Simulation summary

Q: What does GGA-PBE give for moissanite-6H (silicon carbide)?
A: The calculated smallest valence-to-conduction band gap at the same k-point is 3.131 eV.
In the lab, SiC (cubic, F-43m) shows a smallest direct gap of 6.0 eV (300 K).

Task: estimate the r²SCAN result for cubic perovskite STO (-0.75% biaxial strain parallel to (001)).
Answer: calculated E$_{gap}$ 2.3 eV
In the lab, unstrained SrTiO3 (Pm-3m) shows a band gap of 3.1 eV (powder, diffuse reflectance).

Task: estimate the HSE06@PBE result for Mg$_2$CdZnS$_4$ (P4mm, no. 99).
Answer: calculated E$_{gap}$ 1.6 eV

Q: What does GGA-PBE give for SrGa2Al2 (Imm2)?
A: The ΔH$_f$ is -0.3 eV/atom.